{"compound": "Ni₃Cu₂Zn₃", "space_group": "Immm", "method": "GGA-PBEsol", "electronic DOS in a window of about ±0.2 eV centered on the Fermi energy [states/eV per atom]": 0.380}
{"compound": "Au₂Pt₇", "space_group": "P3̄1m", "method": "AM05", "electronic DOS in a window of about ±0.2 eV centered on the Fermi energy [states/eV per atom]": 1.317}
{"compound": "beta-diplatinum silicide", "system": "shear strain of +4.5% between the [11̄00] and [0001] directions", "method": "GGA-PBEsol", "electronic DOS in a window of about ±0.2 eV centered on the Fermi energy [states/eV per atom]": 0.204, "strain-induced change in total energy [meV atom⁻¹]": 9.103, "stress in shear [GPa]": 4.477}
{"compound": "TaWN₂", "space_group": "P6̄m2", "system": "(0001) in-plane biaxial strain of -3.6%, no out-of-plane cell relaxation", "method": "DFT-LDA", "electronic DOS in a window of about ±0.2 eV centered on the Fermi energy [states/eV per atom]": 0.345, "average band velocity magnitude at EF [10⁵ m/s]": 6.534, "strain-induced change in total energy [meV atom⁻¹]": 86.25, "average in-plane stress (tensile positive) [GPa]": -40.06}
{"compound": "V₂Pt₃Zn", "space_group": "P4/mmm", "system": "(110) biaxial strain, ε = -1.6%", "method": "r²SCAN", "electronic DOS in a window of about ±0.2 eV centered on the Fermi energy [states/eV per atom]": 0.565, "strain-induced change in total energy [meV atom⁻¹]": 7.346, "average in-plane stress (tensile positive) [GPa]": -5.502}
{"compound": "Ti₂AlC MAX phase", "system": "[11̄00] axis strained by -3%, remaining dimensions unchanged", "method": "DFT-LDA", "electronic DOS in a window of about ±0.2 eV centered on the Fermi energy [states/eV per atom]": 0.348, "strain-induced change in total energy [meV atom⁻¹]": 13.20, "axial stress under uniaxial loading (tensile positive) [GPa]": -10.78}
{"compound": "BeCu₄S₅", "space_group": "R3m", "system": "(112̄0) biaxial strain, ε = -0.5%", "method": "r²SCAN", "electronic DOS in a window of about ±0.2 eV centered on the Fermi energy [states/eV per atom]": 0.636, "strain-induced change in total energy [meV atom⁻¹]": 0.457, "average in-plane stress (tensile positive) [GPa]": -0.724}
{"compound": "RuTa₃", "space_group": "P2₁/m", "method": "GGA-PBEsol", "remark": "doubtful: it relaxed to a cell whose proportions differ from the given one's by over 8%", "electronic DOS in a window of about ±0.2 eV centered on the Fermi energy [states/eV per atom]": 0.607}
{"compound": "CuAuAgSn₂", "space_group": "P3m1", "method": "HISS", "electronic DOS in a window of about ±0.2 eV centered on the Fermi energy [states/eV per atom]": 0.333}
{"compound": "SrC6", "space_group": "Pm-3m", "method": "MS2", "remark": "doubtful", "electronic DOS in a window of about ±0.2 eV centered on the Fermi energy [states/eV per atom]": 0.351}
{"compound": "TiAg2Pt", "space_group": "P4/mmm", "method": "vdW-DF-C09", "electronic DOS in a window of about ±0.2 eV centered on the Fermi energy [states/eV per atom]": 1.028, "average band velocity magnitude at EF [10⁵ m/s]": 2.974, "spin polarisation in the vicinity of the Fermi level [%]": 31.90, "largest on-site spin moment [μ_B]": 0.789}
{"compound": "Ag₇Zn₃", "space_group": "C2/m", "system": "(001) in-plane biaxial strain of -3%, no out-of-plane cell relaxation", "method": "HSE", "electronic DOS in a window of about ±0.2 eV centered on the Fermi energy [states/eV per atom]": 0.214, "strain-induced change in total energy [meV atom⁻¹]": 20.95, "average in-plane stress (tensile positive) [GPa]": -7.239}
{"compound": "beta-Nb2C", "space_group": "P-31m", "system": "at 6 GPa", "method": "AM05", "electronic DOS in a window of about ±0.2 eV centered on the Fermi energy [states/eV per atom]": 0.438}
{"compound": "Ta3Ir4Co", "space_group": "P4/mmm", "system": "on the lattice of Ta3Ir4Al", "method": "r²SCAN", "electronic DOS in a window of about ±0.2 eV centered on the Fermi energy [states/eV per atom]": 0.836, "spin polarisation in the vicinity of the Fermi level [%]": -18.57, "largest on-site spin moment [μ_B]": 2.255}
{"compound": "SrMnGe", "space_group": "P4/nmm", "method": "GGA-PBEsol", "electronic DOS in a window of about ±0.2 eV centered on the Fermi energy [states/eV per atom]": 0.663, "spin polarisation in the vicinity of the Fermi level [%]": -29.58, "largest on-site spin moment [μ_B]": 2.297, "magnetocrystalline anisotropy per atom (positive favours an easy axis over an easy plane) [meV atom⁻¹]": 0.197, "K_MCA (> 0 for an easy axis) [MJ/m³]": 1.330, "mL (most magnetic element) [μ_B]": 0.026, "observed": "ordered moment = 3.29 μB (powder, for Mn, neutron diffraction)"}
{"compound": "TiW7", "space_group": "P4/mmm", "method": "GGA-PBEsol", "electronic DOS in a window of about ±0.2 eV centered on the Fermi energy [states/eV per atom]": 0.385}
{"compound": "Mn₂FePb₃", "space_group": "Cmmm", "method": "GGA-PBEsol", "electronic DOS in a window of about ±0.2 eV centered on the Fermi energy [states/eV per atom]": 0.642, "spin polarisation in the vicinity of the Fermi level [%]": -7.09, "largest on-site spin moment [μ_B]": 2.471, "mL (most magnetic element) [μ_B]": 0.061, "GH [GPa]": 52.89, "Hill-averaged Young's modulus [GPa]": 132.7}
{"compound": "Co₄Rh", "space_group": "I4/m", "method": "GGA-PBEsol", "electronic DOS in a window of about ±0.2 eV centered on the Fermi energy [states/eV per atom]": 1.313, "spin polarisation in the vicinity of the Fermi level [%]": -50.02, "largest on-site spin moment [μ_B]": 1.702, "magnetocrystalline anisotropy per atom (positive favours an easy axis over an easy plane) [meV atom⁻¹]": -0.018, "K_MCA (> 0 for an easy axis) [MJ/m³]": -0.259, "mL (most magnetic element) [μ_B]": 0.075}
{"compound": "TaNi₄Al₅", "space_group": "P4/mmm", "system": "(001) biaxial strain, ε = +1.5%", "method": "rMS-RPBEl", "electronic DOS in a window of about ±0.2 eV centered on the Fermi energy [states/eV per atom]": 0.416, "average in-plane stress (tensile positive) [GPa]": 3.238}
{"compound": "TiAg₂Al", "space_group": "P4/mmm", "method": "GGA-PBEsol", "electronic DOS in a window of about ±0.2 eV centered on the Fermi energy [states/eV per atom]": 0.653, "average band velocity magnitude at EF [10⁵ m/s]": 4.766, "spin polarisation in the vicinity of the Fermi level [%]": 0.29, "largest on-site spin moment [μ_B]": 0.787}
{"compound": "Ti₅Te₄", "space_group": "I4/m", "system": "uniaxial strain ε = -1% along [110]", "method": "r²SCAN", "remark": "doubtful: the average over energy may be far from the value at the Fermi level itself, and can even change the other way", "electronic DOS in a window of about ±0.2 eV centered on the Fermi energy [states/eV per atom]": 0.718}
{"compound": "Ge₂S₃Te", "system": "isolated sheet, isotropic in-plane strain of -1.6%", "method": "HSE", "electronic DOS in a window of about ±0.2 eV centered on the Fermi energy [states/eV per atom]": 0.183}
{"compound": "NbRu₂Al₆", "space_group": "Fmmm", "method": "GGA-PBEsol", "electronic DOS in a window of about ±0.2 eV centered on the Fermi energy [states/eV per atom]": 0.806, "spin polarisation in the vicinity of the Fermi level [%]": -2.19, "largest on-site spin moment [μ_B]": 0.266}
{"compound": "Pd₄InGa₅", "space_group": "Cm", "method": "vdW-DF", "electronic DOS in a window of about ±0.2 eV centered on the Fermi energy [states/eV per atom]": 0.289}